Computed values

crystal & symmetry & system & theory & remark & result & experiment \\
\hline
HgBe3Se3Te & P3m1 & - & M06-SX & - & calculated band-gap energy 0.0 eV & - \\
GeSi11 & P3m1 & - & DFT (r2SCAN) & - & hole effective mass (harmonic mean over directions) 0.245 mₑ & - \\
ZrHf2C2 & R-3m, no. 166 & - & HSEsol & - & average volume per atom 15 Å^3/atom & - \\
AlGaInSbP4 & Pm, no. 6 & - & WC & - & average volume per atom 23 Å^3/atom & - \\
SnCuY3S7 & P6_3, no. 173 & under biaxial strain of +1% in the (0001) plane & DFT (r2SCAN) & - & average volume per atom 22 Å^3/atom & - \\
Al2V3Nb3 & I4mm, no. 107 & - & TM & doubtful: the cell isn't fully relaxed & average volume per atom 16 Å^3/atom & - \\
CdHgZn2Te4 & Cm & +2% uniaxial strain along [100] & Stillinger-Weber (force field) & without LO-TO splitting & highest-frequency Γ mode without LO–TO splitting 265 cm^-1 & - \\
Zn2PdBa & R3m, no. 160 & - & PET-OMAD-S (machine-learned potential) & - & elastic constant C44 10.02 GPa; ν (Hill average) 0.333; longitudinal wave speed cL in a polycrystal 3.291 km s⁻¹; speed of sound (shear waves, polycrystal) 1.648 km s⁻¹; elastic-constant Debye temperature TD 192.3 K & - \\
Cd4MgSe5 & R3m, no. 160 & under biaxial strain of +2.4% in the (0001) plane & HISS & - & calculated minimum direct band gap 2.017 eV; E(ε) − E(0) 9.278 meV atom⁻¹; direction-averaged in-plane stress σip (positive for tension) 2.171 GPa & - \\
InAl2GaAsBi3 & Pm, no. 6 & - & PET-MAD-S 1.6 (machine-learned potential) & - & lowest zone-centre optic mode frequency (negative when imaginary) 27.85 cm^-1 & - \\
Cd5Mg2Se2Te5 & R3m, no. 160 & - & DFT (r2SCAN) & - & electron band mass 0.14 mₑ & - \\
Au2SbTe & Cm & - & DFT (r2SCAN) & - & calculated band-gap energy 0.0 eV & - \\
Hg3ZnSe4 & Amm2, no. 38 & - & BEEF-vdW & - & average volume per atom 31 Å^3/atom & - \\
VTa5N6 & P-6, no. 174 & - & DFT (LDA) & doubtful & electronic density of states near the Fermi level (within about 0.4 eV) 0.169 states/eV per atom & - \\
AgCuF6 & P312 & - & SevenNet-l3i5 (machine-learned potential) & - & compression modulus 52 GPa & - \\
CuNiAl & Imma, no. 74 & - & hybrid DFT (HSE06) & doubtful: it includes the strain energy of another functional's geometry & formation energy from the elements -0.2 eV per atom & - \\
Ca2SrS3 & P-3m1, no. 164 & - & DFT (LDA) & - & lowest zone-centre optic mode frequency (negative when imaginary) 111.1 cm^-1 & - \\
NiSnSb & R-3m & - & DFT (r2SCAN) & - & average volume per atom 21 Å^3/atom & - \\
SrTe & P6_3/mmc, no. 194 & external pressure of 4.5 GPa & optB88-vdW & - & calculated band-gap energy 1.8 eV & SrTe (Fm-3m) at ambient pressure: smallest direct gap 3.6 eV (optical spectroscopy) \\
Ti3GeO8 & P-4m2, no. 115 & - & DFT (r2SCAN) & without LO-TO splitting & highest-frequency Γ mode without LO–TO splitting 734 cm^-1 & - \\
CdI2-type SiS2 & - & under uniaxial strain of +2.25% in the [11-20] direction, other dimensions fixed & PET-OMAD-S+D3(BJ) (machine-learned potential) & - & E(ε) − E(0) 5.357 meV atom⁻¹; uniaxial stress (tension positive) 4.483 GPa & - \\
MgHg4Se4Te & Imm2, no. 44 & - & MACE-MPA-0 (machine-learned potential) & - & formation energy from the elements -0.4 eV per atom & - \\
Ti2Au & I4/mmm & - & DFT (PBEsol) & - & lowest zone-centre optic mode frequency (negative when imaginary) 125.2 cm^-1 & - \\
CrCl3 & R-3c, no. 167 & - & DFT (PBEsol) & - & maximum site-projected spin moment 2.603 Bohr magnetons & CrCl3 (R-3): ordered moment 2.86 μB (for Cr, at 5.5 K, by neutron diffraction, on a single crystal) \\
Al2Cu2PdPtTi2 & P-4m2, no. 115 & - & DFT (PBEsol) & without LO-TO splitting & highest-frequency Γ mode without LO–TO splitting 319 cm^-1 & - \\
Sn4MgSe5 & C2/m, no. 12 & - & DFT (PBEsol) & - & lowest zone-centre optic mode frequency (negative when imaginary) 52.84 cm^-1 & - \\
SnIrScMg & F-43m, no. 216 & - & DFT (PBEsol) & - & electron band mass 0.29 mₑ & - \\
Zr3C & Immm, no. 71 & - & DFT (r2SCAN) & - & formation energy from the elements -0.5 eV per atom & - \\
ZnCa3O4 & Cmmm, no. 65 & -2.4% uniaxial deformation along [001] & MACE-MPA-0 (machine-learned potential) & - & E(ε) − E(0) 3.449 meV atom⁻¹; uniaxial stress (tension positive) -3.683 GPa & - \\
AlLaOTe2 & Pca2_1, no. 29 & - & hybrid DFT (HSE06) & - & formation energy from the elements -1.8 eV per atom & - \\
CrMgSr2O6 & I4/m, no. 87 & - & DFT (r2SCAN) & without LO-TO splitting & highest-frequency Γ mode without LO–TO splitting 790 cm^-1 & - \\
AcF2I & P-3m1, no. 164 & -0.8% uniaxial deformation along [1-100] & rVV10 & - & average volume per atom 24 Å^3/atom & - \\